First-principles data

r2SCAN meta-GGA run on rhombohedral Ag₃AuSe₂(101̄0) surface (R32, #155), 4.2 Å thin film finished: computed E_g (direct) = 1.616 eV; vs observed: bulk Ag3AuSe2 (I4132): band gap 0.9 eV (powder, diffuse reflectance)
evGW0@r²SCAN run on monoclinic PtSe₂Br₂ (C2/m, #12), two-dimensional crystal, number of layers: 2 finished: computed E_g (direct) = 2.096 eV
HSE06 hybrid DFT run on HfGeSe (P4/nmm), (100) surface, 11.1 Å film (remark: doubtful: the gap is so narrow that the bands may be crossed or inverted) finished: computed E_g (direct) = 0.167 eV
HSE06 hybrid DFT run on K2NiF4-type dicalcium silicate(1 0 0) surface, 3.6 Å thin film finished: computed E_g (direct) = 4.803 eV
HSE06+D3 run on monoclinic Zr₂Se₃Te (Cm, #8), two-dimensional crystal, number of layers: 2 finished: computed E_g (direct) = 0.548 eV
TM run on hexagonal Ge₅Si (P6̄2m, #189) (remark: doubtful: the gap is so narrow that the bands may be crossed or inverted) finished: computed E_g (direct) = 0.136 eV
DFT (PBEsol) run on Rb2Au2SeTe (Amm2) (remark: doubtful: the cells may differ in a second way, such as a distortion that only some of them made, so their differences needn't come from the stated change) finished: computed E_g (direct) = 1.892 eV
r²SCAN-L run on orthorhombic Ga₂Al₃As₄Sb (Imm2, #44) finished: computed E_g (direct) = 1.050 eV
r2SCAN meta-GGA run on orthorhombic IrPTe(0 1 0) surface (Pca2₁, #29), 6.1 Å thin film finished: computed E_g (direct) = 1.105 eV
r²SCAN+rVV10 run on InGa2Sb3 (Cmc21) finished: computed E_g (direct) = 0.234 eV
HSE03 run on orthorhombic Mg₂Cd₃S₄Se (Imm2, #44) finished: computed E_g (direct) = 2.423 eV
r2SCAN meta-GGA run on β-TaNO(1 1 0) surface (P2₁/c, #14), 10.5 Å thin film finished: computed E_g (direct) = 2.151 eV; vs observed: bulk TaNO (P21/c): smallest direct gap 2.67 eV (powder, optical)
HISS run on monoclinic CaSn₂Se₃(0 1 0) surface (C2/m, #12), 19.0 Å thin film finished: computed E_g (direct) = 0.822 eV
rVV10 run on Ge6SnSe8 (R-3), sheet, 2 layers finished: computed E_g (direct) = 0.490 eV
HISS run on triclinic Sr₂CrN₃(0 0 1) surface (P1̄, #2), 18.1 Å thin film finished: computed E_g (direct) = 2.752 eV
HSE06 hybrid DFT run on RbLiWO4 (I-4) finished: computed E_g (direct) = 6.369 eV